| Crystal | Symmetry | System | experimental value | Theory | Remark | Cell volume per atom [A^3/atom] |
|---|---|---|---|---|---|---|
| Ba3In2Zn | P4/mmm, no. 123 | - | - | r²SCAN | - | 37.1 |
| Ba2Br6KTl | R3, no. 146 | - | - | GGA-PBEsol | - | 41.1 |
| AgInMgSe3 | Cm, no. 8 | - | - | GGA-PBEsol | - | 26.9 |
| BiClS | P3m1, no. 156 | - | BiClS (Pnma): volume 25.33 Å³/atom (diffraction) | PET-MAD-S 1.6+D3(BJ) (machine-learned potential) | - | 27.8 |
| K3NaO2Rb2Te | Pmm2, no. 25 | - | - | SCAN+rVV10 | doubtful: the cell isn't fully relaxed | 32.4 |
| ScAuCo4 | F-43m | - | - | r²SCAN+rVV10 | - | 13.2 |
| NbZn2 | I4/mmm | - | NbZn2 (P63/mmc): volume 15.02 Å³/atom (diffraction) | r²SCAN | - | 15.1 |
| BaB2SiS6 | P1 | - | - | HSE | - | 19.3 |
| AuCu4Hf | F-43m, no. 216 | P = 8 GPa | - | HSE | - | 13.3 |
| Zr3ScAg4 | I4mm | - | - | HSE | - | 20.1 |
| Al4MgY | F-43m, no. 216 | - | - | HISS | - | 19.6 |
| delta′-NNb | P6_3/mmc, no. 194 | - | volume 10.55 Å³/atom (diffraction) | LDA | - | 10.3 |
| Al2AsIn4PSb4 | C2, no. 5 | - | - | WC | - | 30.4 |
| AlAuSe2 | Pccm, no. 49 | - | - | r²SCAN+rVV10+SOC | - | 25.3 |
| RbAlMo2O8 | P-3m1 | - | - | r²SCAN | - | 16.7 |
| HfTa2S5Se | P3m1 | - | - | rVV10 | - | 21.3 |
| LaPtSi | I4_1md, no. 109 | (001) plane strained biaxially by -1.5% | - | r²SCAN+SOC | - | 21.8 |
| NaYSSe | R3m | - | - | LAK | - | 24.5 |
| ordered PbSe0.25Te0.75 | Pmmm, no. 47 | - | - | HSE | - | 33.3 |
| BiNb6Sb | Pm-3, no. 200 | - | - | PET-OMAD-S (machine-learned potential) | - | 18.3 |
| MnCo2Ge | Fm-3m | -0.8% uniaxial strain along [111] | - | OFR2 | - | 11.3 |
| CP2Zn | R-3m, no. 166 | - | - | LAK | - | 19.4 |
| BaSrCu4O4 | I-4m2 | - | - | GGA-PBEsol | - | 15.3 |
| CuAu-ordered CuInS2 | P-4m2 | - | CuInS2 (I-42d): volume 21.20 Å³/atom (diffraction) | LDA | - | 20.1 |
| As3In7Sb4 | R3m, no. 160 | - | - | GGA-PBEsol | - | 31.8 |
| GeNiPtSi | Pmm2, no. 25 | P = 2.5 GPa | - | LDA | - | 13.2 |
| Sc3Ga | I4/mmm | - | - | HSE | - | 21.5 |
| OSZn2 | I-42d, no. 122 | - | - | LDA | - | 14.6 |
| As2BGa2Sb | P3m1, no. 156 | - | - | PET-OMat-S (machine-learned potential) | - | 22.0 |
| HfN2STi | I4mm, no. 107 | (001) plane strained biaxially by -0.5% | - | PET-OMAD-S (machine-learned potential) | - | 17.9 |
| InSn | P4/mmm, no. 123 | P = 4 GPa | - | HSE | - | 25.3 |
| Ga2Al3As5 | I-4m2 | - | - | r²SCAN+SOC | - | 22.8 |